Computed values

Formula	Symmetry	System	Functional	Remark	Result	expt.
NbO	#221	-	GGA-PBEsol	-	density of states within about 0.2 eV of the Fermi level 0.373 states/eV per atom; shear modulus (Hill average) 161.7 GPa; Young's modulus (Hill average) 403.0 GPa; elastic constant C11 587.1 GPa; elastic constant C12 102.7 GPa; elastic constant C44 122.8 GPa	-
GaSbN₂	#156	at 0.5 GPa	vdW-DF2	-	volume 18.0 Å³ per atom	-
Cs2PbMgBr6	Pmm2	-	LDA	-	density 4.761 g/cm³; mean distance to the nearest neighbour 2.883 Å; lattice constant a 5.571 Å; lattice constant b 10.79 Å; lattice constant c 5.669 Å; mean distance from the Mg site to its 3 nearest neighbours 2.530 Å	-
SnBiSbTe₄	-	two-dimensional structure, +1% uniaxial strain in its plane, at right angles to a shortest lattice vector	GGA-PBE	-	ionization energy 5.08 eV	-
ZrNbSi₂	#47	-	GGA-PBEsol	-	volume 16.4 Å³ per atom	-
MgTiO₃	#99	-	MACE-MPA-0 (machine-learned potential)	without LO-TO splitting	highest zone-center phonon 847 cm⁻¹	MgTiO3 (R-3): highest zone-centre phonon = 714 cm⁻¹ (powder, 293 K, Raman spectroscopy)
wurtzite BN	-	-1.2% biaxial strain in the (0001) plane	non-SCC DFTB (tight binding)	-	energy relative to the unstrained cell 4.479 meV/atom; mean in-plane stress, positive in tension -9.731 GPa	-
rock-salt TaC	Fm-3m	-	r²SCAN	-	volume 11.1 Å³ per atom	volume = 11.04 Å³/atom (diffraction)
In₂GaAl₂As₅	#160	-3% biaxial strain in the (11-20) plane	GGA-PBEsol	-	volume 24.0 Å³ per atom	-
fluorite-type PtSn₂	-	-	PET-OMat-S (machine-learned potential)	-	volume 23.4 Å³ per atom	volume = 22.25 Å³/atom (diffraction)
Zr2S3Te	Pmn21	-3% biaxial strain in the (010) plane, other dimensions held	rev-vdW-DF2	-	density of states within about 0.4 eV of the Fermi level 0.417 states/eV per atom; energy relative to the unstrained cell 22.38 meV/atom; mean in-plane stress, positive in tension -4.928 GPa	-
AuAg₃	#59	+1.2% uniaxial strain along [010]	GGA-PBEsol	doubtful	energy relative to the unstrained cell 0.864 meV/atom	-
Fe2SSe	P21/m	-	LDA	-	magnetic moment 0.01 μB per atom	-
TaNb₃C₄	#47	+3% uniaxial strain along [001]	r²SCAN	-	volume 11.4 Å³ per atom	-
Sr2TiGeO6	Fm-3m	-	r²SCAN	-	shear modulus (Hill average) 126.8 GPa; Young's modulus (Hill average) 312.2 GPa; elastic constant C11 338.9 GPa; elastic constant C12 121.2 GPa; elastic constant C44 140.4 GPa	-
Li₃PS₂Se₂	#42	-4.5% uniaxial strain along [001], other dimensions held	GGA-PBEsol	-	hole mass (harmonic mean over directions) 0.901 m_e	-
TaGeC₂	#156	-	r²SCAN	-	formation energy 0.13 eV per atom	-
2H-WSe₂	-	+3.6% biaxial strain in the (0001) plane	PBE+D3(BJ)	-	lowest optical phonon at the zone centre (negative if imaginary) 24.36 cm⁻¹	-
MgCdS2	R3m	-	MACE-MPA-0 (machine-learned potential)	-	volume 24.7 Å³ per atom	-
GeC₅Si₂	#8	-	GGA-PBE	-	computed smallest direct gap 1.731 eV	-
WSe₃	#129	-	r²SCAN	doubtful	density of states within about 0.2 eV of the Fermi level 0.287 states/eV per atom	-
LaYSc2O6	Fm-3m	-	MACE-MPA-0 (machine-learned potential)	-	bulk modulus 164 GPa	-
ScAlO₃	#146	R3 order with 71% unlike pairs	SevenNet-l3i5+D3(BJ) (machine-learned potential)	-	volume 10.1 Å³ per atom	ScAlO3 (Pnma): volume = 9.30 Å³/atom (diffraction)
FeNi₃Si₂	#164	at 6 GPa	WC	-	magnetic moment 0.13 μB per atom	-